Calculated properties

crystal, space group, case, experimental value, functional, remark, calculated lowest direct bandgap [eV]
zinc-blende AlAs, F-43m, +3% uniaxial strain along [001], "unstrained AlAs (zincblende, F-43m): smallest direct gap 3.02 eV (300 K, earlier measurement quoted from literature)", PBE0, -, 3.362
NaTaN₂, R3̄m, -, -, HSE06@PBE, -, 3.150
defect chalcopyrite cadmium gallium sulfide, -, -, "smallest direct gap 3.25 eV (thiogallate, 300 K, forbidden transition, optical)", HSE03, -, 3.183
ScGaN2, P3m1, +1% biaxial strain in the (0001) plane, -, GGA-PBEsol, -, 2.003
BeZn₂S₃, P3m1, +3% isotropic strain within the (101̄0) plane, -, GW (G0W0 from PBE), -, 3.675
calcium carbodiimide, R3̄m, +4.5% [0001] uniaxial strain, -, GGA-PBEsol, -, 3.842
cubic lithium sulphide, -, -2% [111] uniaxial strain, -, PBE0@PBE, -, 6.080
GaAl₂NP₂, P3m1, -0.75% isotropic strain within the (0001) plane, -, PBE0, -, 1.560
SrGaSnH, P3m1, at the lattice parameters of BaGaSnH, -, HSE06@PBE, -, 0.807
ordered Sn₀.₂₅Si₀.₇₅, R3m, -, -, HSE06@PBE, -, 0.908
aluminium nitride, -, at a pressure of 6 GPa, "AlN (adamantine, P63mc) at ambient pressure: band gap 6.2 eV (300 K)", optB88-vdW, -, 4.554
cubic boron monoarsenide, -, -1.6% isotropic strain within the (111) plane, "unstrained BAs (zinc blende, F-43m): smallest direct gap 4.12 eV (300 K, spectroscopic ellipsometry)", PBE0, -, 4.582
zinc(II) oxide, -, +1% isotropic strain within the (0001) plane, "unstrained ZnO (wurtzite, P63mc): band gap 3.44 eV (single crystal, 10 K, photoluminescence)", HSE06@PBE, -, 2.583
AlBN₂, R3m, -2% isotropic strain within the (112̄0) plane, -, GW (G0W0 from PBE), -, 5.499
fluorite-type SrCl2, Fm-3m, -0.5% biaxial strain in the (110) plane, unstrained SrCl2 (Fm-3m): band gap 7.5 eV (Cl K and L2), GW (G0W0 from PBE), -, 8.109
CdSnSe2, P-4m2, -, -, WC, -, 0.588
Al₃PAsSb, Imm2, -, -, HSE06@PBE, -, 1.838
LiBGeO₄, I4̄, +1.6% isotropic strain within the (001) plane, -, HSE06@PBE, -, 6.815
fluorite-type silicon dioxide, -, -, "SiO2 (P42/mnm): optical gap 8.75 eV (single crystal, 290 K, optical absorption threshold)", PBE0, -, 4.331
half-Heusler LiInSi, -, -, -, DFT-LDA, doubtful: the gap is so narrow that the bands may be crossed or inverted, 0.660
brucite (MgH₂O₂), -, +1% [112̄0] uniaxial strain, -, GW (G0W0 from PBE), -, 7.400
GaAlO₃, R3m, +0.5% isotropic strain within the (0001) plane, "GaAlO3 (alloy, R-3c): band gap 6.45 eV (film, XPS energy-loss onset)", HSE06@PBE, -, 3.650
ordered Mg₀.₅Zn₀.₅O, P3m1, -, "Mg0.5Zn0.5O (alloy, P63mc): band gap 4.5 eV (film)", GW (G0W0 from PBE), -, 3.515
T2-MgAl₂C₂, -, -1.6% isotropic strain within the (112̄0) plane, -, PBE+D3(BJ), -, 2.859
GaBAsSb, R3m, "under biaxial strain of +2.4% in the (0001) plane, other dimensions fixed", -, HSE06@PBE, -, 1.160
B1 strontium monoselenide, -, -3% isotropic strain within the (001) plane, "unstrained SrSe (NaCl structure, Fm-3m): smallest direct gap 4.47 eV (2 K, at X)", GW (G0W0 from PBE), -, 3.905
wurtzite cadmium(II) telluride, -, at a pressure of 1.5 GPa, "CdTe (P63mc): band gap 1.47 eV (film, UV-Vis absorption)", mBJ, -, 1.868
indium(III) phosphide, -, "-2.25% [001] uniaxial strain, lateral dimensions fixed", "unstrained InP (sphalerite, F-43m): band gap 1.35 eV (at Γ)", PBE0@PBE, -, 2.054
ordered Ga₀.₅Al₀.₅N, P4/mmm, -1.2% isotropic strain within the (001) plane, -, r²SCAN, -, 3.025
diamond (carbon), -, +1.6% isotropic strain within the (001) plane, "unstrained C (diamond, Fd-3m): smallest direct gap 7.12 eV (natural diamond, onset of direct absorption, optical absorption)", PBE0@PBE, -, 7.175
zinc-blende GaP, F-43m, -, "smallest direct gap 2.77 eV (298 K, spectroscopic ellipsometry)", B3LYP, -, 3.061
indium(III) nitride, -, at a pressure of 3 GPa, "InN (P63mc) at ambient pressure: band gap 0.7 eV (300 K, direct)", HSE, -, 0.814